Relaxed structures from a DFT study of interstitial Fe in RuSi (P213)

They can include metastable forms and reference structures, such as a clean host or a free molecule. Learned potentials proposed many of the starting structures, and made any amorphous part.

A periodic cell (FeRu36Si36, net moment 2 μB), relaxed in DD-RSH-CAM:
73
Lattice="0 -4.7051 -9.4102 -9.4102 0 4.7051 -4.7051 9.4102 0" pbc="T T T"
Ru -5.273 2.904 -7.645
Si -2.776 -2.746 -7.478
Si -5.084 -4.3 -6.672
Si -5.108 0.416 -6.659
Si -5.138 5.091 -6.659
Ru -7.585 -0.553 -6.496
Ru -2.917 -0.55 -6.497
Ru -7.594 4.149 -6.507
Ru -6.472 -2.925 -5.401
Ru -1.757 -2.901 -5.305
Ru -11.192 1.763 -5.31
Ru -6.47 1.793 -5.28
Si -8.979 -1.947 -5.147
Si -4.284 -1.936 -5.112
Si -4.301 2.742 -5.096
Si -8.976 2.789 -5.118
Si -11.475 3.988 -4.506
Si -11.35 -0.405 -4.331
Si -6.637 -0.383 -4.304
Si -1.931 -0.41 -4.316
Si -6.573 4.295 -4.325
Ru -8.848 -4.161 -4.181
Ru -8.836 0.6 -4.182
Ru -8.717 5.259 -4.156
Ru -4.102 0.586 -4.141
Ru -4.16 5.267 -4.134
Fe -10.933 5.562 -3.189
Ru -10.006 -1.767 -2.941
Ru -5.246 -1.665 -2.921
Ru -9.961 2.905 -2.907
Ru -5.252 2.901 -2.913
Ru -5.291 7.619 -2.929
Si -12.193 1.932 -2.752
Si -7.446 1.926 -2.77
Si -2.742 1.953 -2.777
Si -7.469 6.67 -2.772
Si -7.794 -2.544 -2.611
Si -9.85 0.463 -1.987
Si -5.078 0.47 -1.932
Si -5.105 5.109 -1.941
Ru -2.899 -0.548 -1.785
Ru -7.67 -0.439 -1.771
Ru -7.532 4.107 -1.763
Ru -2.906 4.146 -1.805
Ru -12.386 4.087 -1.738
Si -9.622 4.983 -1.626
Ru -11.187 1.787 -0.566
Ru -1.77 1.804 -0.583
Ru -11.249 6.498 -0.553
Ru -6.485 6.493 -0.583
Ru -6.464 1.788 -0.547
Si -4.333 7.47 -0.455
Si -8.992 -1.904 -0.369
Si -8.97 2.735 -0.407
Si -4.268 2.771 -0.418
Si -9.018 7.483 -0.434
Si -6.646 -0.401 0.411
Si -11.373 4.285 0.424
Si -6.593 4.312 0.419
Si -6.623 9.013 0.396
Ru -4.121 5.284 0.539
Ru -8.855 0.581 0.568
Ru -4.11 0.575 0.556
Ru -8.794 5.266 0.574
Ru -9.964 2.934 1.773
Ru -5.247 2.934 1.762
Ru -9.956 7.63 1.764
Si -7.46 1.973 1.876
Si -12.153 6.632 1.881
Si -7.453 6.667 1.938
Si -9.842 0.409 2.749
Si -9.776 5.115 2.757
Ru -12.351 8.815 2.823

A periodic cell (FeRu36Si36, charge +2, net moment 4 μB), relaxed in HSE06 with forces of up to 0.16 eV/Å left:
73
Lattice="0 -4.7051 -9.4102 -9.4102 0 4.7051 -4.7051 9.4102 0" pbc="T T T"
Ru -5.288 2.917 -7.643
Si -2.776 -2.748 -7.475
Si -5.079 -4.289 -6.676
Si -5.104 0.42 -6.665
Si -5.134 5.097 -6.653
Ru -7.606 -0.576 -6.501
Ru -2.917 -0.55 -6.499
Ru -7.617 4.145 -6.481
Ru -6.458 -2.94 -5.348
Ru -1.766 -2.902 -5.304
Ru -11.176 1.769 -5.301
Ru -6.483 1.787 -5.292
Si -9.006 -1.95 -5.168
Si -4.274 -1.924 -5.132
Si -4.324 2.726 -5.09
Si -8.959 2.761 -5.103
Si -11.358 4.032 -4.578
Si -11.366 -0.406 -4.324
Si -6.625 -0.378 -4.342
Si -1.936 -0.402 -4.314
Si -6.592 4.306 -4.308
Ru -8.831 -4.154 -4.173
Ru -8.833 0.578 -4.15
Ru -4.117 0.572 -4.144
Ru -8.767 5.297 -4.12
Ru -4.145 5.279 -4.135
Fe -11.021 5.449 -3.057
Ru -5.297 -1.715 -2.953
Ru -10.008 -1.76 -2.946
Ru -9.951 2.928 -2.897
Ru -5.254 2.907 -2.919
Ru -5.289 7.635 -2.938
Si -7.766 -2.443 -2.805
Si -12.186 1.941 -2.754
Si -7.445 1.927 -2.769
Si -2.751 1.949 -2.778
Si -7.447 6.689 -2.783
Si -9.852 0.456 -1.959
Si -5.091 0.449 -1.942
Si -5.098 5.119 -1.941
Ru -2.926 -0.556 -1.79
Ru -7.659 -0.475 -1.753
Ru -2.914 4.138 -1.798
Ru -12.413 4.065 -1.722
Ru -7.507 4.089 -1.744
Si -9.487 5.093 -1.661
Ru -11.189 1.783 -0.565
Ru -6.463 1.772 -0.557
Ru -1.774 1.792 -0.588
Ru -11.203 6.497 -0.604
Ru -6.488 6.496 -0.584
Si -9.005 -1.915 -0.383
Si -8.978 2.733 -0.41
Si -4.277 2.764 -0.42
Si -9.001 7.506 -0.408
Si -4.33 7.477 -0.438
Si -6.64 -0.399 0.423
Si -11.375 4.28 0.411
Si -6.593 4.314 0.438
Si -6.628 9.008 0.391
Ru -4.121 5.294 0.547
Ru -8.848 0.582 0.573
Ru -4.107 0.576 0.567
Ru -8.816 5.279 0.589
Ru -9.968 2.935 1.767
Ru -5.244 2.927 1.771
Ru -9.962 7.622 1.764
Si -7.452 1.958 1.894
Si -12.153 6.622 1.889
Si -7.459 6.678 1.934
Si -9.843 0.41 2.746
Si -9.798 5.099 2.766
Ru -12.353 8.805 2.824

A periodic cell (FeRu36Si36, net moment 2 μB), relaxed in HSE06 with forces of up to 0.14 eV/Å left:
73
Lattice="0 -4.7051 -9.4102 -9.4102 0 4.7051 -4.7051 9.4102 0" pbc="T T T"
Ru -5.277 2.918 -7.629
Si -2.766 -2.742 -7.483
Si -5.084 -4.285 -6.662
Si -5.104 0.419 -6.658
Si -5.13 5.09 -6.651
Ru -7.609 -0.553 -6.513
Ru -2.92 -0.557 -6.5
Ru -7.609 4.144 -6.49
Ru -6.489 -2.908 -5.39
Ru -1.742 -2.903 -5.321
Ru -11.199 1.769 -5.336
Ru -6.479 1.783 -5.288
Si -8.973 -1.953 -5.151
Si -4.294 -1.934 -5.13
Si -4.311 2.738 -5.102
Si -8.987 2.783 -5.101
Si -11.468 3.984 -4.497
Si -11.352 -0.399 -4.334
Si -6.642 -0.393 -4.326
Si -1.941 -0.412 -4.317
Si -6.585 4.311 -4.309
Ru -8.847 -4.165 -4.174
Ru -8.823 0.59 -4.154
Ru -8.72 5.304 -4.17
Ru -4.107 0.586 -4.143
Ru -4.147 5.276 -4.126
Fe -10.922 5.519 -3.175
Ru -9.992 -1.76 -2.955
Ru -5.265 -1.673 -2.94
Ru -9.987 2.897 -2.887
Ru -5.256 2.906 -2.925
Ru -5.294 7.632 -2.935
Si -7.453 1.946 -2.762
Si -2.741 1.946 -2.781
Si -7.46 6.664 -2.76
Si -12.19 1.933 -2.747
Si -7.766 -2.578 -2.647
Si -9.845 0.454 -1.973
Si -5.08 0.466 -1.945
Si -5.111 5.111 -1.932
Ru -7.659 -0.497 -1.768
Ru -2.913 -0.546 -1.791
Ru -2.915 4.125 -1.802
Ru -12.386 4.087 -1.726
Ru -7.492 4.116 -1.729
Si -9.611 4.948 -1.638
Ru -11.187 1.777 -0.564
Ru -6.462 1.769 -0.563
Ru -1.76 1.796 -0.59
Ru -11.212 6.511 -0.561
Ru -6.474 6.531 -0.573
Si -9 -1.906 -0.371
Si -8.966 2.723 -0.43
Si -4.276 2.763 -0.42
Si -9.003 7.496 -0.427
Si -4.327 7.476 -0.442
Si -6.639 -0.399 0.411
Si -11.374 4.288 0.428
Si -6.596 4.344 0.433
Si -6.623 9.009 0.391
Ru -4.118 5.292 0.547
Ru -8.849 0.576 0.562
Ru -4.102 0.579 0.568
Ru -8.827 5.29 0.585
Ru -9.96 2.93 1.765
Ru -5.256 2.943 1.754
Ru -9.958 7.64 1.76
Si -7.461 1.974 1.871
Si -12.154 6.639 1.877
Si -7.455 6.678 1.934
Si -9.836 0.414 2.741
Si -9.796 5.106 2.76
Ru -12.346 8.816 2.832

A periodic cell (FeRu36Si36, charge -1, net moment 1 μB), relaxed in HSE06 with forces of up to 0.15 eV/Å left:
73
Lattice="0 -4.7051 -9.4102 -9.4102 0 4.7051 -4.7051 9.4102 0" pbc="T T T"
Ru -5.275 2.914 -7.635
Si -2.765 -2.745 -7.481
Si -5.077 -4.287 -6.663
Si -5.106 0.413 -6.656
Si -5.132 5.089 -6.653
Ru -7.599 -0.554 -6.503
Ru -2.922 -0.561 -6.498
Ru -7.601 4.142 -6.499
Ru -6.486 -2.924 -5.394
Ru -1.745 -2.904 -5.317
Ru -11.213 1.773 -5.342
Ru -6.471 1.784 -5.29
Si -8.973 -1.951 -5.15
Si -4.292 -1.944 -5.119
Si -4.308 2.735 -5.099
Si -8.992 2.789 -5.108
Si -11.449 4.002 -4.513
Si -11.348 -0.395 -4.338
Si -6.643 -0.388 -4.313
Si -1.937 -0.411 -4.321
Si -6.583 4.302 -4.312
Ru -8.844 -4.159 -4.169
Ru -8.823 0.605 -4.179
Ru -8.717 5.277 -4.166
Ru -4.101 0.585 -4.142
Ru -4.158 5.269 -4.122
Fe -10.935 5.532 -3.162
Ru -9.998 -1.759 -2.955
Ru -5.256 -1.671 -2.935
Ru -9.992 2.907 -2.886
Ru -5.255 2.896 -2.923
Ru -5.296 7.63 -2.941
Si -12.191 1.939 -2.753
Si -7.457 1.934 -2.757
Si -2.743 1.947 -2.778
Si -7.463 6.662 -2.767
Si -7.768 -2.551 -2.628
Si -9.846 0.467 -1.989
Si -5.085 0.46 -1.942
Si -5.114 5.104 -1.932
Ru -7.677 -0.455 -1.758
Ru -2.91 -0.549 -1.79
Ru -2.919 4.124 -1.8
Ru -12.392 4.084 -1.724
Ru -7.486 4.106 -1.736
Si -9.594 4.972 -1.644
Ru -11.188 1.776 -0.566
Ru -6.457 1.773 -0.556
Ru -1.761 1.796 -0.588
Ru -11.237 6.484 -0.554
Ru -6.469 6.526 -0.579
Si -8.99 -1.91 -0.375
Si -8.973 2.74 -0.423
Si -4.272 2.76 -0.416
Si -9.015 7.482 -0.429
Si -4.321 7.475 -0.442
Si -6.652 -0.402 0.412
Si -11.372 4.288 0.427
Si -6.588 4.336 0.428
Si -6.621 9.007 0.39
Ru -4.119 5.288 0.55
Ru -8.854 0.589 0.569
Ru -4.1 0.577 0.566
Ru -8.802 5.269 0.579
Ru -9.967 2.936 1.769
Ru -5.252 2.939 1.758
Ru -9.96 7.649 1.761
Si -7.46 1.974 1.877
Si -12.156 6.641 1.87
Si -7.457 6.673 1.932
Si -9.843 0.412 2.742
Si -9.783 5.116 2.762
Ru -12.361 8.818 2.828

A periodic cell (FeRu36Si36, charge -2), relaxed in HSE06 with forces of up to 0.13 eV/Å left:
73
Lattice="0 -4.7051 -9.4102 -9.4102 0 4.7051 -4.7051 9.4102 0" pbc="T T T"
Si -2.516 -2.653 -7.793
Ru -5.247 2.878 -7.651
Si -5.099 0.42 -6.699
Si -5.084 5.073 -6.669
Ru -2.909 -0.565 -6.562
Ru -7.619 -0.543 -6.523
Ru -7.553 4.022 -6.514
Fe -3.875 -3.159 -6.264
Ru -6.505 -2.893 -5.322
Ru -1.653 -2.947 -5.269
Ru -6.432 1.739 -5.286
Ru -11.168 1.764 -5.278
Si -8.907 -1.985 -5.169
Si -4.271 2.749 -5.114
Si -8.981 2.768 -5.133
Si -4.426 -1.644 -4.926
Si -1.918 -0.455 -4.34
Si -11.296 -0.39 -4.313
Si -6.667 -0.421 -4.285
Si -11.305 4.295 -4.318
Si -6.634 4.283 -4.32
Ru -8.789 -4.197 -4.151
Ru -8.806 0.595 -4.164
Ru -4.111 0.579 -4.099
Ru -8.829 5.215 -4.06
Ru -4.091 5.234 -4.138
Ru -9.832 -1.77 -3.01
Ru -9.973 2.887 -2.933
Ru -5.266 2.92 -2.932
Ru -5.248 7.582 -2.941
Si -7.463 -2.761 -2.8
Ru -5.291 -1.74 -2.827
Si -12.154 1.904 -2.781
Si -7.446 1.937 -2.79
Si -2.707 1.93 -2.78
Si -7.453 6.635 -2.791
Si -9.805 0.405 -1.979
Si -5.09 5.093 -1.955
Si -5.061 0.421 -1.892
Si -9.815 5.072 -1.924
Ru -7.624 -0.559 -1.791
Ru -2.856 -0.587 -1.776
Ru -12.315 4.086 -1.794
Ru -7.62 4.101 -1.787
Ru -2.88 4.11 -1.795
Ru -11.162 1.745 -0.584
Ru -6.494 1.77 -0.6
Ru -1.699 1.786 -0.614
Ru -11.202 6.446 -0.615
Ru -6.467 6.465 -0.603
Si -4.304 2.774 -0.453
Si -9.001 7.453 -0.455
Si -8.929 -1.97 -0.42
Si -8.981 2.722 -0.44
Si -4.28 7.448 -0.421
Si -6.628 -0.447 0.356
Si -11.328 4.26 0.379
Si -6.658 4.31 0.354
Si -6.636 8.987 0.41
Ru -4.15 0.584 0.527
Ru -8.831 5.256 0.525
Ru -4.114 5.269 0.521
Ru -8.819 0.539 0.563
Ru -9.944 2.907 1.744
Ru -5.328 2.983 1.69
Ru -10.027 7.492 1.718
Si -7.478 1.965 1.891
Si -12.187 6.587 1.943
Si -7.445 6.586 1.923
Si -5.376 0.174 2.612
Si -9.805 0.354 2.741
Si -9.81 5.103 2.733
Ru -12.326 8.793 2.89

A periodic cell (FeRu36Si36, charge -3, net moment 1 μB), relaxed in HSE06 with forces of up to 0.11 eV/Å left:
73
Lattice="0 -4.7051 -9.4102 -9.4102 0 4.7051 -4.7051 9.4102 0" pbc="T T T"
Ru -5.267 2.934 -7.663
Si -2.835 -2.788 -7.47
Si -5.09 -4.336 -6.674
Si -5.123 0.414 -6.692
Si -5.136 5.123 -6.686
Ru -7.554 -0.59 -6.49
Ru -2.956 -0.59 -6.496
Ru -7.616 4.155 -6.515
Ru -6.419 -3.007 -5.352
Si -9.21 -2.11 -5.439
Ru -1.792 -2.941 -5.264
Ru -11.203 1.79 -5.274
Ru -6.424 1.891 -5.325
Si -4.271 -1.986 -5.119
Si -9.01 2.825 -5.12
Si -4.254 2.753 -5.071
Si -6.337 -0.214 -4.452
Si -11.351 -0.406 -4.304
Si -1.92 -0.446 -4.331
Si -11.339 4.262 -4.341
Si -6.619 4.271 -4.3
Ru -8.82 -4.166 -4.192
Ru -4.094 0.5 -4.128
Ru -8.843 0.706 -4.15
Ru -8.809 5.242 -4.139
Ru -4.143 5.27 -4.145
Fe -7.904 -1.51 -3.897
Ru -5.273 -1.851 -2.909
Ru -10.121 -1.842 -2.931
Ru -5.235 2.926 -2.885
Ru -10.007 2.951 -2.918
Ru -5.285 7.592 -2.94
Si -12.172 1.932 -2.776
Si -7.435 1.95 -2.76
Si -2.82 1.961 -2.779
Si -7.469 6.608 -2.755
Si -7.368 -3.06 -2.571
Si -9.796 0.356 -1.965
Si -5.132 0.36 -1.919
Si -9.773 5.101 -1.91
Si -5.111 5.106 -1.946
Ru -2.95 -0.634 -1.777
Ru -12.334 4.111 -1.761
Ru -7.638 4.124 -1.774
Ru -2.914 4.173 -1.779
Ru -7.58 -0.592 -1.657
Ru -11.19 1.739 -0.61
Ru -1.901 1.696 -0.618
Ru -6.489 1.776 -0.558
Ru -6.456 6.47 -0.574
Ru -11.161 6.422 -0.493
Si -9.019 -1.965 -0.428
Si -9.006 2.735 -0.421
Si -4.29 2.738 -0.443
Si -8.986 7.435 -0.383
Si -4.285 7.461 -0.421
Si -11.363 4.268 0.448
Si -6.654 4.284 0.414
Si -6.668 8.959 0.394
Si -6.642 -0.403 0.472
Ru -8.854 0.549 0.588
Ru -4.163 0.523 0.556
Ru -8.823 5.28 0.605
Ru -4.126 5.274 0.566
Ru -10.014 2.864 1.748
Ru -5.258 2.906 1.746
Ru -9.977 7.606 1.804
Si -7.449 1.926 1.904
Si -12.176 6.614 1.948
Si -7.44 6.644 1.92
Si -9.862 0.342 2.751
Si -9.79 5.09 2.788
Ru -12.342 8.805 2.893

A periodic cell (FeRu36Si36, charge +2), relaxed in DD-RSH-CAM with forces of up to 0.15 eV/Å left:
73
Lattice="0 -4.7051 -9.4102 -9.4102 0 4.7051 -4.7051 9.4102 0" pbc="T T T"
Ru -5.283 2.918 -7.639
Si -2.775 -2.746 -7.482
Si -5.09 -4.279 -6.689
Si -5.105 0.425 -6.662
Si -5.137 5.102 -6.661
Ru -7.59 -0.578 -6.494
Ru -2.905 -0.539 -6.507
Ru -7.611 4.163 -6.479
Ru -6.473 -2.939 -5.321
Ru -1.776 -2.901 -5.299
Ru -11.189 1.758 -5.297
Ru -6.488 1.789 -5.283
Si -9.013 -1.928 -5.155
Si -4.268 -1.912 -5.142
Si -8.962 2.747 -5.136
Si -4.319 2.738 -5.095
Si -11.334 4.039 -4.594
Si -11.362 -0.416 -4.315
Si -6.621 -0.379 -4.318
Si -1.933 -0.399 -4.311
Si -6.595 4.302 -4.301
Ru -8.823 -4.145 -4.187
Ru -8.836 0.573 -4.158
Ru -4.128 0.563 -4.151
Ru -8.784 5.284 -4.127
Ru -4.153 5.28 -4.136
Fe -11.033 5.417 -3.082
Ru -10 -1.775 -2.933
Ru -5.286 -1.75 -2.931
Ru -9.944 2.926 -2.918
Ru -5.26 2.895 -2.914
Ru -5.288 7.627 -2.933
Si -7.719 -2.485 -2.778
Si -12.18 1.942 -2.755
Si -7.462 1.937 -2.762
Si -2.757 1.948 -2.78
Si -7.442 6.672 -2.783
Si -9.842 0.455 -1.964
Si -5.106 0.441 -1.941
Si -5.101 5.113 -1.94
Ru -2.926 -0.557 -1.802
Ru -7.648 -0.479 -1.763
Ru -7.528 4.112 -1.753
Ru -2.909 4.141 -1.799
Ru -12.4 4.084 -1.722
Si -9.527 5.134 -1.689
Ru -11.189 1.79 -0.569
Ru -1.776 1.791 -0.584
Ru -11.199 6.518 -0.576
Ru -6.489 6.5 -0.574
Ru -6.472 1.781 -0.55
Si -9.002 -1.913 -0.389
Si -8.981 2.747 -0.416
Si -4.28 2.767 -0.422
Si -8.978 7.501 -0.393
Si -4.324 7.481 -0.439
Si -6.644 -0.41 0.416
Si -11.375 4.293 0.425
Si -6.6 4.309 0.433
Si -6.625 9.009 0.388
Ru -4.125 5.29 0.547
Ru -8.855 0.581 0.561
Ru -4.111 0.574 0.554
Ru -8.816 5.271 0.591
Ru -9.97 2.928 1.773
Ru -5.242 2.922 1.78
Ru -9.952 7.62 1.776
Si -7.458 1.949 1.898
Si -12.152 6.628 1.885
Si -7.458 6.676 1.938
Si -9.838 0.408 2.75
Si -9.796 5.099 2.768
Ru -12.347 8.816 2.819

A periodic cell (FeRu36Si36, charge +2, net moment 4 μB), relaxed in DD-RSH-CAM with forces of up to 0.26 eV/Å left:
73
Lattice="0 -4.7051 -9.4102 -9.4102 0 4.7051 -4.7051 9.4102 0" pbc="T T T"
Ru -5.284 2.911 -7.641
Si -2.785 -2.749 -7.478
Si -5.08 -4.284 -6.68
Si -5.104 0.423 -6.662
Si -5.132 5.099 -6.656
Ru -7.594 -0.57 -6.499
Ru -2.916 -0.544 -6.501
Ru -7.609 4.157 -6.484
Ru -6.47 -2.939 -5.353
Ru -1.771 -2.899 -5.307
Ru -11.184 1.758 -5.302
Ru -6.491 1.789 -5.284
Si -9.008 -1.943 -5.163
Si -4.281 -1.926 -5.128
Si -4.327 2.725 -5.088
Si -8.959 2.759 -5.11
Si -11.35 4.006 -4.614
Si -11.366 -0.411 -4.32
Si -6.624 -0.38 -4.335
Si -1.935 -0.407 -4.313
Si -6.586 4.303 -4.307
Ru -8.822 -4.156 -4.178
Ru -8.835 0.577 -4.158
Ru -4.119 0.567 -4.145
Ru -8.76 5.285 -4.128
Ru -4.151 5.28 -4.139
Fe -11.023 5.448 -3.072
Ru -10.02 -1.765 -2.934
Ru -5.297 -1.719 -2.936
Ru -9.948 2.923 -2.895
Ru -5.248 2.895 -2.916
Ru -5.29 7.625 -2.929
Si -7.791 -2.417 -2.788
Si -12.186 1.943 -2.756
Si -7.449 1.932 -2.767
Si -2.75 1.947 -2.777
Si -7.449 6.685 -2.786
Si -9.858 0.457 -1.96
Si -5.094 0.449 -1.938
Si -5.095 5.118 -1.941
Ru -2.92 -0.551 -1.796
Ru -7.66 -0.456 -1.754
Ru -2.905 4.142 -1.802
Ru -12.418 4.058 -1.711
Ru -7.494 4.096 -1.746
Si -9.465 5.094 -1.644
Ru -11.194 1.784 -0.559
Ru -1.776 1.796 -0.582
Ru -11.209 6.501 -0.607
Ru -6.492 6.5 -0.58
Ru -6.461 1.78 -0.546
Si -9.008 -1.908 -0.381
Si -8.975 2.737 -0.41
Si -4.275 2.766 -0.422
Si -8.998 7.507 -0.405
Si -4.329 7.478 -0.44
Si -6.64 -0.403 0.421
Si -11.371 4.282 0.412
Si -6.59 4.314 0.441
Si -6.625 9.008 0.392
Ru -4.12 5.289 0.541
Ru -8.857 0.583 0.563
Ru -4.112 0.569 0.558
Ru -8.812 5.273 0.593
Ru -9.964 2.931 1.773
Ru -5.244 2.927 1.774
Ru -9.955 7.618 1.77
Si -7.457 1.958 1.889
Si -12.153 6.62 1.881
Si -7.458 6.68 1.935
Si -9.844 0.412 2.746
Si -9.795 5.097 2.767
Ru -12.351 8.809 2.807

A periodic cell (FeRu36Si36, net moment 4 μB), relaxed in DD-RSH-CAM with forces of up to 0.14 eV/Å left:
73
Lattice="0 -4.7051 -9.4102 -9.4102 0 4.7051 -4.7051 9.4102 0" pbc="T T T"
Ru -5.268 2.903 -7.64
Si -2.777 -2.747 -7.478
Si -5.082 -4.294 -6.66
Si -5.103 0.416 -6.654
Si -5.126 5.094 -6.661
Ru -2.922 -0.557 -6.485
Ru -7.595 -0.533 -6.51
Ru -7.597 4.146 -6.518
Ru -6.514 -2.921 -5.413
Ru -1.76 -2.918 -5.309
Ru -11.185 1.757 -5.302
Ru -6.474 1.793 -5.277
Si -8.98 -1.945 -5.154
Si -4.307 -1.954 -5.105
Si -4.302 2.743 -5.097
Si -8.963 2.781 -5.113
Si -11.443 3.998 -4.54
Si -11.353 -0.413 -4.325
Si -6.632 -0.395 -4.319
Si -1.939 -0.409 -4.307
Si -6.568 4.282 -4.331
Ru -8.848 -4.164 -4.184
Ru -8.829 0.588 -4.166
Ru -4.11 0.586 -4.135
Ru -8.701 5.239 -4.149
Ru -4.152 5.266 -4.143
Fe -10.928 5.553 -3.194
Ru -10.007 -1.765 -2.935
Ru -5.262 -1.655 -2.89
Ru -9.956 2.906 -2.908
Ru -5.253 2.9 -2.909
Ru -5.3 7.606 -2.936
Si -12.187 1.937 -2.758
Si -7.451 1.933 -2.761
Si -2.74 1.951 -2.775
Si -7.478 6.674 -2.768
Si -7.772 -2.515 -2.68
Si -9.858 0.456 -1.976
Si -5.071 0.476 -1.921
Si -5.107 5.113 -1.944
Ru -7.674 -0.458 -1.76
Ru -2.881 -0.54 -1.787
Ru -2.906 4.146 -1.806
Ru -12.38 4.089 -1.74
Ru -7.521 4.105 -1.737
Si -9.584 5.013 -1.649
Ru -11.193 1.789 -0.566
Ru -1.768 1.812 -0.579
Ru -11.228 6.516 -0.561
Ru -6.486 6.498 -0.576
Ru -6.469 1.782 -0.543
Si -4.329 7.465 -0.451
Si -9.005 -1.911 -0.38
Si -8.975 2.732 -0.413
Si -4.275 2.775 -0.413
Si -9.009 7.508 -0.426
Si -6.65 -0.402 0.416
Si -11.364 4.291 0.413
Si -6.599 4.322 0.438
Si -6.617 9.018 0.401
Ru -4.118 5.281 0.542
Ru -8.866 0.576 0.568
Ru -4.111 0.575 0.557
Ru -8.819 5.287 0.579
Ru -9.963 2.934 1.77
Ru -5.255 2.929 1.767
Ru -9.957 7.627 1.768
Si -7.475 1.978 1.867
Si -12.153 6.621 1.883
Si -7.448 6.666 1.934
Si -9.843 0.398 2.754
Si -9.793 5.115 2.755
Ru -12.354 8.794 2.815

A periodic cell (FeRu36Si36, charge -1, net moment 1 μB), relaxed in DD-RSH-CAM:
73
Lattice="0 -4.7051 -9.4102 -9.4102 0 4.7051 -4.7051 9.4102 0" pbc="T T T"
Ru -5.271 2.907 -7.631
Si -2.77 -2.746 -7.482
Si -5.079 -4.289 -6.663
Si -5.107 0.414 -6.655
Si -5.134 5.091 -6.653
Ru -7.592 -0.551 -6.504
Ru -2.917 -0.554 -6.5
Ru -7.594 4.15 -6.501
Ru -6.492 -2.919 -5.398
Ru -1.753 -2.9 -5.312
Ru -11.216 1.768 -5.336
Ru -6.475 1.788 -5.284
Si -8.974 -1.952 -5.148
Si -4.296 -1.94 -5.118
Si -4.307 2.738 -5.103
Si -8.992 2.787 -5.115
Si -11.458 3.988 -4.522
Si -11.352 -0.399 -4.334
Si -6.643 -0.387 -4.31
Si -1.936 -0.414 -4.318
Si -6.577 4.3 -4.311
Ru -8.844 -4.167 -4.174
Ru -8.828 0.6 -4.182
Ru -8.712 5.269 -4.167
Ru -4.104 0.582 -4.148
Ru -4.161 5.268 -4.128
Fe -10.918 5.548 -3.181
Ru -10.003 -1.763 -2.949
Ru -5.258 -1.665 -2.922
Ru -9.982 2.904 -2.886
Ru -5.251 2.887 -2.922
Ru -5.296 7.622 -2.937
Si -12.192 1.937 -2.756
Si -7.456 1.932 -2.761
Si -2.745 1.945 -2.777
Si -7.465 6.663 -2.765
Si -7.783 -2.546 -2.622
Si -9.846 0.467 -1.988
Si -5.083 0.467 -1.938
Si -5.113 5.104 -1.933
Ru -2.904 -0.544 -1.794
Ru -7.667 -0.448 -1.761
Ru -2.912 4.129 -1.803
Ru -12.385 4.089 -1.727
Ru -7.481 4.112 -1.749
Si -9.595 4.962 -1.627
Ru -11.192 1.78 -0.563
Ru -1.767 1.799 -0.582
Ru -11.239 6.494 -0.553
Ru -6.476 6.528 -0.572
Ru -6.461 1.781 -0.549
Si -8.993 -1.904 -0.375
Si -8.971 2.742 -0.42
Si -4.271 2.763 -0.416
Si -9.009 7.482 -0.425
Si -4.322 7.477 -0.447
Si -6.647 -0.401 0.415
Si -11.37 4.288 0.43
Si -6.586 4.333 0.427
Si -6.618 9.006 0.391
Ru -4.126 5.284 0.543
Ru -8.861 0.586 0.56
Ru -4.103 0.573 0.561
Ru -8.804 5.262 0.581
Ru -9.965 2.926 1.775
Ru -5.251 2.933 1.763
Ru -9.951 7.639 1.768
Si -7.465 1.973 1.873
Si -12.155 6.642 1.868
Si -7.459 6.675 1.933
Si -9.844 0.413 2.741
Si -9.783 5.112 2.765
Ru -12.358 8.824 2.814

A periodic cell (FeRu36Si36, charge -2, net moment 2 μB), relaxed in DD-RSH-CAM:
73
Lattice="0 -4.7051 -9.4102 -9.4102 0 4.7051 -4.7051 9.4102 0" pbc="T T T"
Si -2.517 -2.648 -7.805
Ru -5.243 2.871 -7.65
Si -5.096 0.419 -6.697
Si -5.085 5.065 -6.672
Ru -2.892 -0.566 -6.563
Ru -7.614 -0.54 -6.529
Ru -7.562 4.007 -6.533
Fe -3.851 -3.191 -6.228
Ru -6.504 -2.883 -5.307
Ru -1.635 -2.932 -5.288
Ru -6.433 1.744 -5.284
Ru -11.174 1.77 -5.278
Si -8.905 -1.983 -5.168
Si -8.984 2.771 -5.128
Si -4.271 2.757 -5.117
Si -4.433 -1.625 -4.922
Si -1.913 -0.451 -4.339
Si -11.297 -0.388 -4.319
Si -6.668 -0.42 -4.287
Si -11.31 4.293 -4.315
Si -6.64 4.288 -4.328
Ru -8.797 -4.197 -4.151
Ru -8.81 0.592 -4.172
Ru -4.116 0.584 -4.108
Ru -4.099 5.23 -4.145
Ru -8.851 5.221 -4.039
Ru -9.833 -1.769 -3.004
Ru -9.97 2.876 -2.926
Ru -5.267 2.917 -2.932
Ru -5.248 7.572 -2.94
Si -7.467 -2.759 -2.799
Ru -5.286 -1.746 -2.821
Si -12.153 1.902 -2.78
Si -7.447 1.935 -2.791
Si -2.705 1.933 -2.781
Si -7.457 6.636 -2.789
Si -9.803 0.412 -1.977
Si -5.095 5.094 -1.956
Si -5.054 0.423 -1.889
Si -9.819 5.064 -1.908
Ru -2.846 -0.582 -1.784
Ru -7.617 -0.549 -1.798
Ru -12.31 4.091 -1.801
Ru -7.615 4.101 -1.787
Ru -2.879 4.115 -1.8
Ru -11.165 1.753 -0.575
Ru -6.493 1.772 -0.599
Ru -1.7 1.793 -0.612
Ru -11.212 6.446 -0.607
Ru -6.47 6.47 -0.598
Si -4.303 2.775 -0.452
Si -9.002 7.455 -0.46
Si -8.918 -1.964 -0.419
Si -8.979 2.722 -0.439
Si -4.278 7.449 -0.421
Si -6.636 -0.447 0.356
Si -11.331 4.255 0.382
Si -6.654 4.307 0.357
Si -6.634 8.986 0.408
Ru -4.154 0.576 0.53
Ru -8.834 5.254 0.517
Ru -4.115 5.267 0.521
Ru -8.828 0.536 0.559
Ru -9.938 2.905 1.748
Ru -5.323 2.978 1.697
Ru -10.023 7.488 1.716
Si -7.476 1.962 1.889
Si -12.19 6.584 1.942
Si -7.44 6.574 1.916
Si -5.392 0.171 2.601
Si -9.811 0.35 2.74
Si -9.811 5.105 2.73
Ru -12.324 8.801 2.882
